Benchmark for C3H6NSb (C2/c)

Volume
- calculated, MACE-MPA-0+D3(BJ) (machine-learned potential): 12.56 Å³/atom
- calculated, BEEF-vdW: 13.55 Å³/atom
- calculated, rVV10: 11.77 Å³/atom
- calculated, HSE06+D3(BJ): 11.62 Å³/atom
- measured: 12.48 Å³/atom (173 K, diffraction)